crystal; symmetry; system; method; remark; result; measured
Sr2TiMnO6; P4/mmm; +4.5% shear strain between [110] and [001]; LDA; not the ground state; "largest local spin magnetic moment μ_spin 2.499 μ_B; E_strain 8.557 meV per atom; τ_shear 5.528 GPa"; -
rhombohedral BiFeO3; -; -3% uniaxial strain along [1-100], other dimensions held; GGA-PBEsol; -; "largest local spin magnetic moment μ_spin 3.558 μ_B; uniaxial stress (tension positive) -7.253 GPa"; unstrained BiFeO3 (R3c): ordered moment = 3.8 μB (for Fe, approximate)
thortveitite-type Mn2O7V2; -; +1.5% uniaxial strain along [100]; GGA-PBE; -; "largest local spin magnetic moment μ_spin 4.253 μ_B; E_strain 0.449 meV per atom; uniaxial stress (tension positive) 0.856 GPa"; unstrained Mn2O7V2 (alpha, triclinic, P-1): ordered moment = 5.19 μB (single crystal, for Mn, 4 K, single-crystal neutron diffraction refinement)
MnS; P63/mmc, #194; -3.6% uniaxial strain along [0001], other dimensions held; GGA-PBE; -; "largest local spin magnetic moment μ_spin 3.829 μ_B; E_strain 10.38 meV per atom; uniaxial stress (tension positive) -5.531 GPa"; unstrained MnS (α, Fm-3m): ordered moment = 5 μB (for Mn, low temperature, neutron diffraction)
CuCrO2; C2/m; +1% biaxial strain in the (001) plane; mBJ; -; largest local spin magnetic moment μ_spin 2.723 μ_B; unstrained CuCrO2 (R-3m): ordered moment = 2.8 μB (single crystal, for Cr, 5 K, neutron diffraction)
Ca5Ni9P7; P-6, #174; -; GGA-PBE; -; largest local spin magnetic moment μ_spin 0.000 μ_B; -
BrCrO; -; free-standing 2D crystal, +3% biaxial strain in its plane; r²SCAN; -; largest local spin magnetic moment μ_spin 2.918 μ_B; -
Cr2Ag5O6; P-31m; -; r²SCAN; -; largest local spin magnetic moment μ_spin 2.680 μ_B; -
MnNi; Amm2, #38; -; r²SCAN; -; largest local spin magnetic moment μ_spin 3.245 μ_B; -
Co2Ga9Gd; P6/mmm, #191; -; PBE+U; -; largest local spin magnetic moment μ_spin 7.040 μ_B; -
Ba4Ni6O16S; Fmm2, #42; -; PBE+U; -; largest local spin magnetic moment μ_spin 2.040 μ_B; -
O3TiV; R-3, #148; -; r²SCAN; not the ground state; largest local spin magnetic moment μ_spin 2.164 μ_B; -
CoCu2FO2; P-3m1, #164; -; PBE+U; -; largest local spin magnetic moment μ_spin 2.590 μ_B; -
LuNi4B; P6/mmm; -; GGA-PBE; -; largest local spin magnetic moment μ_spin 0.000 μ_B; -
FeMg3O8Si2; Pmc21, #26; +2.25% uniaxial strain along [010], other dimensions held; r²SCAN; -; "largest local spin magnetic moment μ_spin 3.662 μ_B; uniaxial stress (tension positive) 6.816 GPa"; -
FeH2O2; -; free-standing 2D crystal, +0.5% biaxial strain in its plane; r²SCAN; -; largest local spin magnetic moment μ_spin 3.677 μ_B; -
SnReS3Se; P3m1; -; HSE06; -; largest local spin magnetic moment μ_spin 2.042 μ_B; -
CdMnTe2; Cm; +1.5% shear strain between [100] and [010]; RPBE; -; largest local spin magnetic moment μ_spin 4.059 μ_B; -
BiFeLa2O6; R-3, #148; -; r2SCAN+rVV10; -; largest local spin magnetic moment μ_spin 4.087 μ_B; -
HgMnTe2; P-4m2, #115; -1.5% biaxial strain in the (001) plane; GGA-PBE; -; "largest local spin magnetic moment μ_spin 4.077 μ_B; E_strain 1.733 meV per atom; avg. in-plane stress (+ = tension) -0.537 GPa"; -
MnO6Sb2; P321, #150; -; r²SCAN; -; largest local spin magnetic moment μ_spin 4.560 μ_B; ordered moment = 4.6 μB (trigonal chiral P321, for Mn, 2.6 K, neutron powder diffraction)
KNiV2O7; P2/c; -; PBE+U; -; largest local spin magnetic moment μ_spin 1.320 μ_B; -
AsNiS3; -; free-standing 2D crystal, on the lattice of NiPS3; HSEsol; -; largest local spin magnetic moment μ_spin 1.338 μ_B; -
LuFe10Si2; Immm; -; GGA-PBE; -; largest local spin magnetic moment μ_spin 2.350 μ_B; -